compound, symmetry, case, theory, formation energy [eV per atom], experiment
lead mercury hydride (Pb2HgH6), I4/mmm, -, rev-vdW-DF2, 0.51, -
HgSeTe2Zn2, I-4m2, -, PBEsol, -0.36, -
ordered In0.5Ga0.5P0.5As0.5, C2, C2 order, LDA, -0.26, -
NiCu4, R-3m, -, PBEsol, 0.00, -
rubidium copper cobalt oxide (RbCu2CoO3), Pnma, -, PBE+U, -1.07, -
BaSi (barium monosilicide), Cmcm, -, PET-OMat-S (machine-learned potential), -0.43, "formation enthalpy -100 kJ/mol (give or take 0.03, by Knudsen effusion)"
tungsten titanium oxide (WTiO4), Cmmm, -, PBE, -2.39, -
CuMgSSe, P3m1, -, MACE-MPA-0 (machine-learned potential), -0.70, -